Computed values

CuSiO3 (Pmma) (-2.4% biaxial strain in the (001) plane, other dimensions held) was studied in LDA (remark: not the ground state), where its total magnetic moment per atom equals 0.20 Bohr magnetons per atom. the Li-Zr-Cu compound LiZrCu4 (F-43m) was studied in PBEsol, where its density of states within about 0.2 eV of the Fermi energy equals 0.590 states/eV per atom. Sn3PtS7Te (R3m) (uniaxial strain ∥ [0001]: +3%) was studied in PBEsol, where its reciprocal of the direction-averaged inverse hole effective mass equals 0.814 m₀, its strain energy equals 5.905 meV/atom and its applied uniaxial stress (σ > 0 for tension) equals 2.709 GPa. Within LDA, β-MoNi4 ((110) in-plane biaxial strain of -2%) is found to have a density of states within about 0.2 eV of the Fermi energy of 0.973 states/eV per atom. zinc sulfide (ZnS) (P63mc) (pressure: 7.5 GPa) was studied in r2SCAN, where its relative volume change equals -7.668 %. Rn (Fm-3m) was studied in HSE06+D3, where its calculated Eg^dir equals 6.072 eV and its reciprocal of the direction-averaged inverse hole effective mass equals 1.557 m₀. Cs2SCl4Br2 (I4/mmm) was studied in HSE06, where its volume per atom equals 33.1 Å³/atom. NiAs-type PtSn (P63/mmc) was studied in MACE-MPA-0 (machine-learned potential), where its E_f equals -0.59 eV/atom. Experiment gives it a formation enthalpy of -117 kJ/mol (give or take 0.022, at 298 K, by direct calorimetry). Within HSE06, magnesium cadmium tin selenide (Mg2CdSnSe4) (Fmmm) is found to have a density of states within about 0.4 eV of the Fermi energy of 0.053 states/eV per atom. cobalt ruthenium nickel silicide (Co3RuNi4Si4) (P-1) ((100)-plane biaxial strain: +2%, cell clamped out of plane) was studied in HSE06, where its density of states within about 0.4 eV of the Fermi energy equals 0.504 states/eV per atom. Within r2SCAN, LaGaAsBi (C2221) (pressure: 2 GPa) is found to have a calculated band gap Eg of 0.00 eV. Within r2SCAN, the Ta-Pd compound TaPd7 (I4/mmm) ((110)-plane biaxial strain: +3%, cell clamped out of plane) (remark: doubtful) is found to have a strain energy of 34.91 meV/atom. Within r2SCAN, cesium scandium iodide (Cs2ScI5) (P4/mmm) (uniaxial strain ∥ [001]: -0.75%) is found to have a calculated Eg^dir of 2.285 eV. Within PET-OMAD-S (machine-learned potential), ordered Sc0.4In0.2Ga0.4N (I4mm) is found to have a volume per atom of 10.8 Å³/atom. the Co-Au-In-Bi compound CoAu5In2Bi2 (P3m1) was studied in PBEsol (remark: doubtful), where its density of states within about 0.2 eV of the Fermi energy equals 0.466 states/eV per atom. Within TASK, C2H6N10O2 (P-1) ((001) in-plane biaxial strain of -2%) (remark: doubtful) is found to have an electron effective mass m* of 4.65 m₀. Zn2LaAuTe4 (P2/m) (at 4 GPa) was studied in HSE06, where its calculated band gap Eg equals 0.00 eV. WMo3S6Se2 (Imm2) was studied in GFN1-xTB (tight binding) (remark: doubtful: it relaxed to a cell whose proportions differ from the given one's by over 8%), where its electron effective mass m* equals 0.82 m₀. Within r2SCAN, MnS (P42/mnm) (at 10 GPa) (remark: doubtful: the gap is so narrow that the bands may be inverted) is found to have an electron effective mass m* of 0.69 m₀. ordered Ba0.5Sr0.5Zr0.5Ti0.5O3 (F-43m) (uniaxial strain ∥ [001]: +4.5%) was studied in PET-OMAD-S (machine-learned potential), where its strain energy equals 19.31 meV/atom and its applied uniaxial stress (σ > 0 for tension) equals 9.804 GPa. Y3ScGeBiSe2 (Pm) was studied in HSE03, where its calculated band gap Eg equals 0.00 eV. Within PET-OMat-S (machine-learned potential), the Pt-Co-In compound Pt2Co3In3 (P-62m) is found to have a minimum optical phonon frequency ω_min at the Γ point (imaginary modes negative) of 38.61 cm⁻¹. Hf6VSb2 (P-62m) (+5.4% shear strain between [1-100] and [0001]) was studied in LDA (VWN), where its calculated band gap Eg equals 0.00 eV. sodium scandium titanium oxide (Na2ScTiO4) (P2/m) ((001) in-plane biaxial strain of +2.4%) was studied in r2SCAN, where its volume per atom equals 11.5 Å³/atom. Within r²SCAN+D3(BJ), lanthanum scandium bismuth sulfide (La2Sc4Bi2S) (Cm) is found to have a density of states within about 0.2 eV of the Fermi energy of 0.901 states/eV per atom. Within MS-B86bl, silver titanium sulfide (Ag2TiS3) (Cmc21) is found to have an electron effective mass m* of 0.91 m₀. Within r²SCAN+D3(BJ), C34H28N4 (C2/m) (pressure: 1.5 GPa) (remark: without LO-TO splitting) is found to have a highest optical phonon frequency at Γ of 3249 cm⁻¹. C8H18N2Te4 (C2/m) (at 2 GPa) was studied in HSE06+D3(BJ), where its calculated band gap Eg equals 0.82 eV. Within PET-OMat-S (machine-learned potential), tin lead selenide (Sn4PbSe5) (I4/m) is found to have a minimum optical phonon frequency ω_min at the Γ point (imaginary modes negative) of -39.10 cm⁻¹. Within HSE06, the Co-Ni-Ag-Sn compound CoNi2Ag3Sn6 (Pm) is found to have a density of states within about 0.4 eV of the Fermi energy of 0.316 states/eV per atom. the Mg-Ti-Au compound MgTiAu4 (Cmmm) was studied in MS-PBEl, where its volume per atom equals 16.8 Å³/atom. ordered Al2Sn0.5Si0.5Te (I-4) ((001) in-plane biaxial strain of -1%) was studied in SOGGA11-X, where its calculated Eg^dir equals 3.145 eV.